Within r²SCAN, tetragonal Hf3Sr4O10 [I4/mmm, #139] is found to have a calculated direct band gap of 4.46 eV and a calculated Eg^SOC of 4.27 eV.

perovskite calcium ruthenium trioxide was studied in r²SCAN, where its calculated band gap equals 0.0 eV. Experimentally, it has a band gap of 0 eV (a metal, no gap).

A P-for-S substitution in herzenbergite (stannous sulfide) (in the growth that favours it most) was studied in r²SCAN+rVV10 with HSE06 band edges, where its defect formation energy of the 0 charge state for EF at the valence band edge equals 0.88 eV and its defect formation energy of the -1 charge state for EF at the valence band edge equals 0.89 eV.

Within r²SCAN, the (11-21) surface of HfIrSn [P-62m] (ending in Ir over Sn) is found to have a WF of 4.5 eV.

Within r²SCAN, the (010) surface of monoclinic thulium orthotantalate [P2/c, #13] (terminated by 2 O over Tm) is found to have an outward relaxation of surface O atoms relative to the slab center of -0.01 Å.

rhombohedral palladium monotelluride [R3m, #160] was studied in r²SCAN, where its calculated Eg^SOC equals 0.00 eV. Experimentally, PdTe (NiAs type, P63/mmc) has a band gap of 0 eV (a metal, no gap).

The (101) surface of tetragonal MgCu2GeSe4 [I-42m, #121] (terminated by a half-occupied layer of Mg over Se, from the bulk band edges) was studied in HSE06, where its electron affinity equals 4.8 eV.

Within r²SCAN+rVV10, the (001) surface of monoclinic CrPSe3S [C2/m, #12] (terminated by 2 Se over Se, from the bulk band edges) is found to have an electron affinity of 5.0 eV.

Within r²SCAN, a dilute Ga solute in epsilon-FeSi [P213] (remark: it replaces Si; with a chemical potential of -0.4 eV for the replaced atom) is found to have a solution energy relative to the elemental solute of 0.50 eV.

Within r²SCAN+rVV10 with HSE06 band edges, Ge on the Pd site in monoclinic PdGeS3 [C2/m, #12] (remark: further charges may be stable) is found to have a (+2/+1) defect level above the top of the valence band of 0.08 eV, a (+2/+1) defect level below the bottom of the conduction band of 2.14 eV, a (+1/0) defect level above the top of the valence band of 0.86 eV and a (+1/0) defect level below the bottom of the conduction band of 1.37 eV.

Within r²SCAN, the (10-10) surface of InZr2N MAX phase (terminated by 2 N over Zr2In and, on the other side, terminated by Zr2In over Zr2In) is found to have an average surface energy of the two slab faces of 1.77 J m⁻² and a mean tensile surface stress averaged over in-plane directions of 0.2 N/m.

Within HSE06, a random alloy of Ni0.5Co1.5GeO4 [Fd-3m] is found to have a calculated band gap of 3.0 eV.

Within r²SCAN with HSE06 band edges, rhombohedral Sr2OCN2 [R-3m, #166] is found to have a p-type Fermi-level pinning energy relative to the valence band maximum of 1.52 eV and an n-type Fermi-level limit below the conduction band edge of 0.69 eV.

The (11-1) surface of Ge5Te4Se [C2/m] (ending in half a plane of Se over Ge, from the bulk band edges) was studied in r²SCAN+rVV10, where its electron affinity equals 4.2 eV.

Within r²SCAN+rVV10 with HSE06 band edges, a Cr-for-As substitution in orthorhombic Ag3AsSe4 [Pmn21, #31] is found to have a zero-phonon line for hole capture in charge state -1 of 0.52 eV, a dFC (hole capture, initial charge state -1) of 0.07 eV, a PL peak position for radiative hole capture by the -1 charge state of 0.46 eV and a full width at half maximum of the emission band at room temperature for hole capture at charge -1 of 0.14 eV.

Within r²SCAN, a pair made of an O monovacancy and a C-for-O substitution in monoclinic hafnium(IV) oxide [P21/c, #14] (remark: at or just beyond a band edge in HSE06) is found to have a (−2/−3) defect level above the top of the valence band of 4.98 eV.

The (101) surface of orthorhombic RuNiSc [Imma, #74] (terminated by Sc over NiRu2) was studied in r²SCAN, where its WF equals 2.4 eV.

Within r²SCAN with HSE06 band edges, stannite Cu2ZnGeSe4 [I-42m] is found to have a p-type Fermi-level pinning energy relative to the valence band maximum of 0.07 eV and an n-type Fermi-level limit below the conduction band edge of 0.29 eV.

The (011) surface of orthorhombic CrAg2Te4 [Imma, #74] (terminated by a half-occupied layer of Ag over Ag and 2 Te) was studied in r²SCAN+rVV10, where its surface formation energy equals 0.3 J m⁻².

Within HSE06, the (100) surface of tetragonal Zr2Sr3O7 [I4/mmm, #139] (terminated by Zr2Sr3O7 over Zr2Sr3O7, from the bulk band edges) is found to have an electron affinity of 0.5 eV.

Within r²SCAN, the (010) surface of triclinic Ni7CoSi8 [P-1, #2] (terminated by Ni over Si, Si, Ni, Ni, Si and Ni) is found to have an outward relaxation of surface Ni atoms relative to the slab center of -0.35 Å.

A Na-for-Sb substitution in orthorhombic diantimony triselenide [Pnma, #62] (site 4c at 0.03 0.25 0.17, in the growth that favours it most) was studied in r²SCAN+rVV10 with HSE06 band edges (remark: further charges may be stable), where its defect formation enthalpy with the Fermi energy at midgap equals 0.04 eV.

The (101) surface of Al2BiAs [I-42d] (ending in half a plane of Al over Bi) was studied in r²SCAN+rVV10, where its surface formation energy equals 1.1 J m⁻².

Within r²SCAN with HSE06 band edges, Cu on the Ca site in tetragonal Cu2CaO4 [I41/a, #88] is found to have a number of unpaired spins in charge state +1 of 0.00, a number of unpaired spins in charge state 0 of 1 and a number of unpaired spins in charge state -1 of 0.00.

Within r²SCAN, a dilute Si impurity in eta-trimanganese dinitride (remark: it replaces Mn) is found to have a solution energy at the solubility limit of 2.32 eV and a volume change ΔV of -0.7 Å³ per solute atom.

A Cl-for-O substitution in monoclinic Nb2Ca4O9 [P21/c, #14] (site 4e at 0.17 0.17 0.55) was studied in HSE06 (remark: further charges may be stable), where its (+1/0) defect level above the top of the valence band equals 4.44 eV and its (+1/0) defect level below the bottom of the conduction band equals 0.51 eV.

Ga vacancy in delafossite CuGaO2 [R-3m] was studied in r²SCAN with HSE06 band edges (remark: further charges may be stable), where its number of unpaired spins in charge state -1 equals 2, its number of unpaired spins in charge state -2 equals 1 and its number of unpaired spins in charge state -3 equals 0.00.

An Al monovacancy in hexagonal Al5C3N [P63mc, #186] (site 2b at 1/3 2/3 0.89, in the growth that favours it most) was studied in r²SCAN with HSE06 band edges (remark: further charges may be stable), where its defect formation energy of the -2 charge state for EF at the valence band edge equals 4.24 eV and its defect formation energy of the -3 charge state for EF at the valence band edge equals 5.53 eV.

Within r²SCAN with HSE06 band edges, S on P's site in BaGe2P2 [P42mc] (in the growth that favours it most) is found to have a defect formation enthalpy with the Fermi energy at midgap of 1.26 eV.

B on Ga's site next to interstitial F in wurtzite GaN [P63mc] was studied in HSE06 (remark: B_Ga–F_i can rearrange into a lower defect; F_i can rearrange into a lower defect), where its binding energy of the complex (energy released on pairing) for B_Ga (q = 0) + F_i (q = 0) → (B_Ga–F_i) (q = 0) equals 1.27 eV and its binding energy of the complex (energy released on pairing) for B_Ga (q = 0) + F_i (q = -1) → (B_Ga–F_i) (q = -1) equals 0.12 eV.

The (0001) surface of rhombohedral Mn3YBa4O12 [R-3m, #166] (terminated by O (out of 3 O) over Mn) was studied in r²SCAN, where its WF equals 6.4 eV.

Within r²SCAN, hexagonal Ba3BO3As [P63/mmc, #194] is found to have a V/N of 23 Å3/atom. In the lab, it shows a volume of 22.50 Å³/atom (diffraction).